DFT results

DFT (PBE) predicts that TiTaCSi (space group P4/mmm) has a mean atomic volume of 14.0 A^3/atom.
Measurements on Sb (R-3m) find a volume of 30.20 Å³/atom (diffraction). PET-OMAD-S (machine-learned potential) gives cubic Sb (space group Im-3m) a mean atomic volume of 25.9 A^3/atom.